Computed values

Formula  Symmetry  System  lab value  Functional  Remark  Result
Cs6OBr4  R-3c, no. 167  +1.6% biaxial strain in the (0001) plane, other dimensions held  -  HSE06+D3(BJ)  -  calculated smallest direct gap 2.846 eV
BiCaEu  I4/mmm, no. 139  -  -  GGA-PBEsol  -  density 6.968 g/cm³; average nearest-neighbor distance ⟨d_NN⟩ 3.244 angstrom; length of lattice vector a 4.700 angstrom; unit-cell parameter c 17.31 angstrom; average nearest-neighbor distance at the 8-coordinate Eu site 3.338 angstrom
YLi2B2C  I4/mmm  -  -  GGA-PBE  -  formation energy -0.20 eV per atom
Cr2SbTe  P-6m2, no. 187  -2.4% biaxial strain in the (0001) plane  -  HSE06  -  total magnetic moment per atom 1.76 Bohr magnetons per atom
ZrCe3O8  C2/m, no. 12  +1.5% biaxial strain in the (100) plane  -  GGA-PBE  -  calculated smallest direct gap 2.071 eV
NiCoSi4  R-3m, no. 166  -0.8% uniaxial strain along [0001]  -  vdW-DF-cx  -  DOS within ~0.4 eV of E_F 0.216 states/eV per atom
TiGeO4  Cmmm, no. 65  +0.5% biaxial strain in the (010) plane  -  GGA-PBEsol  -  V/N 10.0 Å³ per atom
Al2InP3  Pmm2, no. 25  -1.2% biaxial strain in the (010) plane  -  GFN1-xTB (tight binding)  -  V/N 22.7 Å³ per atom
L10 PtNi  -  spins alternating (001) planes  Ni0.5Pt0.5 (alloy, Fm-3m): ordered moment 0.28 μB (for Ni, magnetic diffuse neutron scattering)  RPBE  doubtful: the cell isn't fully relaxed  DOS within ~0.4 eV of E_F 1.792 states/eV per atom; largest single-site spin moment (m_max) 0.502 Bohr magnetons; ΔE relative to the ferromagnetic (FM) start 60.31 meV per Ni atom
InYSr2Te5  Cmc21, no. 36  -  -  GGA-PBE  -  reciprocal of the direction-averaged inverse hole effective mass 0.366 m_0; arithmetic mean of the Voigt and Reuss shear moduli 15.78 GPa; Hill-averaged Young's modulus 40.19 GPa; isotropic Poisson ratio (VRH) 0.274; polycrystalline longitudinal sound velocity 3.069 km s⁻¹
Fe3SSe2  Cmcm, no. 63  on the lattice of Cu3SSe2  -  GGA-PBE  -  total magnetic moment per atom 1.44 Bohr magnetons per atom
NbCsO3  Amm2, no. 38  -  -  GGA-PBEsol  -  calculated smallest direct gap 4.169 eV
Au  Fm-3m  -  C44 42 GPa (cubic, single crystal, 296.5 K)  LDA  -  elastic constant C44 37.49 GPa
Be4HgSSe4  Imm2, no. 44  -  -  GGA-PBEsol  -  formation energy -0.67 eV per atom
ordered In0.5Sc0.5N  C2/m, no. 12  -  -  revPBE  -  calculated smallest direct gap 1.401 eV
Al3Y5N8  C2/m, no. 12  on the lattice of Sc5Al3N8  -  r²SCAN  -  calculated smallest direct gap 0.300 eV